Calculated properties

Mg1 Mo1 O4 in P-1; HSE06 hybrid DFT; calculated band gap: 4.16 eV; vs observed: Mg1 Mo1 O4 (C2/m): optical gap 4.97 eV (the energy at which the edge's Urbach tails converge, from 100 to 500 K, by optical absorption, on a single crystal)
Ca7SnNb16O32 in Cm; r2SCANh; calculated band gap: 1.71 eV